Calculated properties

r²SCAN run on tetragonal ordered Sc0.5Al0.5N (P4/mmm), (100)-plane biaxial strain: +3% finished: hole effective mass mh* harmonically averaged over directions = 0.318 m0, strain energy = 29.18 meV per atom, ⟨σ∥⟩ (tension positive) = 15.06 GPa
GGA-PBE run on trigonal Sn7Si5 (P3m1), at p = 1 GPa finished: DOS within ~0.4 eV of EF = 0.190 states/eV per atom
GGA-PBEsol run on RbAuSe (Cmcm), +0.8% biaxial strain in the (100) plane finished: longest Se–neighbour distance in the first coordination sphere = 2.424 Å, relative change in the (100) interplanar spacing = -0.064 %
revPBE run on monoclinic ordered Sn0.5Ge0.5Te (Pm) finished: formation energy from the elements = -0.2 eV/atom
rev-vdW-DF2 run on orthorhombic ordered SnS0.5Se0.5 (Pmn2_1) finished: formation energy from the elements = -0.5 eV/atom
GGA-PBE run on triclinic Be10ZnCdO12 (P1), (010)-plane biaxial strain: +3% finished: strain energy = 14.11 meV per atom, ⟨σ∥⟩ (tension positive) = 9.026 GPa
B3LYP run on monoclinic YSc2In3N6 (Cm) finished: calculated min. direct gap = 3.002 eV
GGA-PBEsol run on orthorhombic Al3NPAs (Imm2) finished: mass density = 3.260 g/cm^3, mean nearest-neighbour distance = 2.182 Å, cell length a = 3.688 Å, cell length b = 3.693 Å, c = 15.02 Å
r²SCAN run on monoclinic AgIn (C2/m), (001)-plane biaxial strain: +1.5% (remark: doubtful) finished: strain energy = 2.751 meV per atom
GGA-PBE run on hexagonal In2GaAlO4 (P-6m2) finished: volume per atom = 13 A^3/atom
PET-OMat-S (machine-learned potential) run on H2PbCo2As2O10 (C2/m) finished: isotropic shear modulus μ (Hill approximation) = 37.18 GPa, polycrystalline Young's modulus (Hill) = 95.68 GPa, polycrystalline Poisson's ratio ν (Hill average) = 0.287, longitudinal sound velocity vl (polycrystalline) = 4.762 km/s, transverse sound velocity vt of the polycrystalline aggregate = 2.604 km/s, Debye temperature from elastic wave velocities = 384.8 K
rSCAN run on trigonal CuSb2GaTe5 (P3m1) (remark: doubtful: it includes the strain energy of another functional's geometry) finished: formation energy from the elements = -0.1 eV/atom
GW (G0W0 from PBE) run on CsPbCl2Br (P4/mmm), -3% uniaxial strain along [100] finished: calculated energy band gap = 2.5 eV [lab value: unstrained CsPbCl2Br (alloy, Pnma): band gap = 2.88 eV]
PET-MAD-S 1.6 (machine-learned potential) run on tetragonal TiNbAl6 (P4/mmm) finished: isotropic shear modulus μ (Hill approximation) = 92.76 GPa, polycrystalline Young's modulus (Hill) = 217.1 GPa, second-order elastic constant C11 = 199.9 GPa, second-order elastic constant C12 = 88.32 GPa, second-order elastic constant C13 = 46.57 GPa, second-order elastic constant C33 = 226.2 GPa
PW91 run on orthorhombic TiV3O8 (Pmm2) (remark: doubtful: it includes the strain energy of another functional's geometry) finished: E − E(Immm ordering) = -5.898 meV per atom
GW (G0W0 from PBE) run on orthorhombic ordered Sn0.5Si0.5O2 (Cmmm), with the lattice vectors of GeSiO4 finished: calculated energy band gap = 6.4 eV
GGA-PBEsol run on orthorhombic Cu2NiSn (Pmmn), +4.5% equibiaxial strain in (001), other strain components zero finished: DOS within ~0.2 eV of EF = 0.461 states/eV per atom, strain energy = 48.95 meV per atom, ⟨σ∥⟩ (tension positive) = 11.75 GPa
AM05 run on B19 TiPd finished: DOS within ~0.2 eV of EF = 1.187 states/eV per atom, mean Fermi velocity ⟨vF⟩ = 2.896 10⁵ m/s, E − E(CsCl-type) = -94.21 meV per atom
HSE06@PBE run on hexagonal MoTe2, at p = 1.5 GPa finished: calculated min. direct gap = 1.491 eV [lab value: MoTe2 (P63/mmc) at ambient pressure: smallest direct gap = 1.03 eV (room-temperature photoluminescence)]
WC run on CoO2, atomically thin sheet, uniaxially strained in-plane by +1.6%, normal to a shortest lattice vector finished: magnetic moment = 0.3 μ_B/atom
GGA-PBE run on orthorhombic FePd2Ge2 (Pmma) finished: formation energy from the elements = -0.2 eV/atom
GFN1-xTB (tight binding) run on trigonal ordered Sn0.2Si0.8C (P3m1), (11-20)-plane biaxial strain: +1% (remark: without LO-TO splitting) finished: highest Γ-point phonon frequency = 841 1/cm
GGA-PBE run on orthorhombic CuGaO2 (Cmc2_1), +1.5% equibiaxial strain in (001), other strain components zero finished: DOS within ~0.2 eV of EF = 0.410 states/eV per atom
PBE+D3(BJ) run on trigonal W3HfSe6Te2 (P3m1) finished: volume per atom = 22 A^3/atom